Calculated properties

* VTaO4 [Cmc21]: DFT (PBE) average volume per atom 12 Å3/atom
* MgGeN₂ (magnesium germanium nitride) [P3m1], pressurized to 2 GPa: r2SCAN meta-GGA calculated E_g^dir 0.678 eV; vs measured: MgGeN2 (Pna21): band gap 4.28 eV (film, optical transmittance)
* orthorhombic germanium monosulfide, uniaxial strain ε = +1% along [001]: GLLB-SC electron effective mass 0.29 m_e
* MgAl₂CGe [P3m1], pressurized to 1.5 GPa: DFT (PBE) electronic DOS in a window of about ±0.2 eV centered on the Fermi energy 0.195 states/eV per atom
* TiMoTe₄ [P-6m2], +2.4% (0001) biaxial strain: rVV10 strain along the (0001) plane normal -1.548 %
* LaAlO3 [Cmcm]: HSE06@PBE calculated E_g^dir 6.137 eV; vs measured: LaAlO3 (perovskite, R-3c): band gap 5.6 eV
* Zr₄PtZn [C2/m]: DFT (PBEsol) electronic DOS in a window of about ±0.2 eV centered on the Fermi energy 0.700 states/eV per atom
* Sn₈S₂Se₅Te [Pm]: rev-vdW-DF2 reciprocal of the direction-averaged inverse hole effective mass 0.422 m_e
* BaNi2As2 [C2/m], +2.4% biaxial strain in the (001) plane: DFT (PBEsol) calculated E_g 0.0 eV; vs measured: unstrained BaNi2As2 (C2/m): band gap 0 eV (a metal, no gap)
* Mn₂AuZn [P4/mmm], uniaxial [110] strain of +2%, laterally clamped: DFT (PBEsol) average nearest-neighbour interatomic distance 2.634 angstrom, shortest Mn–neighbor distance in the first coordination shell 2.612 angstrom, maximum distance from Mn to its first-shell neighbors 3.202 angstrom
* Ba2TiPbO6 [P4/mmm], at 10 GPa: DFT (PBE) a-axis lattice constant 4.103 angstrom, c-axis lattice parameter 8.158 angstrom, mass density 7.565 g/cm3, average nearest-neighbour interatomic distance 2.163 angstrom, shortest Pb–neighbor distance in the first coordination shell 2.052 angstrom, maximum distance from Pb to its first-shell neighbors 2.173 angstrom
* dhcp palladium [P6₃/mmc], +3% (0001) biaxial strain: PET-OMat-S (machine-learned potential) average volume per atom 16 Å3/atom; vs measured: unstrained Pd (Fm-3m): volume 14.75 Å³/atom (diffraction)
* ordered Sn₀.₂₅Ge₀.₇₅O₂ [Pmmm], +3% equibiaxial strain in (001), other strain components zero: DFT (PBE) strain energy 31.08 meV atom⁻¹, mean in-plane stress (negative in compression) 14.78 GPa
* Ni [I4/mmm]: PET-OMat-S (machine-learned potential) (remark: doubtful: the cell is unstable against strain in DFT) C11 168.5 GPa, C12 243.7 GPa, C13 171.3 GPa, C33 299.8 GPa, C44 137.0 GPa
* Ir₂PdNiSi₄ [Pm]: r2SCAN meta-GGA calculated E_g 0.0 eV
* SiGe [Pmma], +2.4% biaxial strain in the (100) plane, other dimensions held: Tersoff (force field) frequency of the lowest Γ-point optical mode (negative values denote imaginary frequencies) 178.9 cm^-1